| compound | symmetry | system | functional | atomic volume [Å^3/atom] | expt. |
|---|---|---|---|---|---|
| BC₂Hf₂Zr | P3m1, #156 | - | PBE | 13 | - |
| HfO₈Ti₂Zr | Pmm2, #25 | - | SevenNet-0 (machine-learned potential) | 13 | - |
| CsSb2Se6 | Fd-3m | at 3 GPa | CHGNet 0.3.0 (machine-learned potential) | 31 | - |
| fluorite-type CoSi2 | Fm-3m | -0.75% biaxial strain in the (001) plane | PBEsol | 12 | unstrained CoSi2 (Fm-3m): volume = 12.87 Å³/atom (diffraction) |
| GeN₈Si₄Sn | Pm, #6 | - | PET-MAD-S 1.6 (machine-learned potential) | 12 | - |
| CNa₂SeZn₂ | P4mm, #99 | - | PBE+D3(BJ) | 17 | - |
| Li₂NbO₆Ta | C2/m, #12 | -2.4% [100] uniaxial strain | PBEsol | 12 | - |
| Cr₂I₂OTe | Pmm2, #25 | - | rev-vdW-DF2 | 25 | - |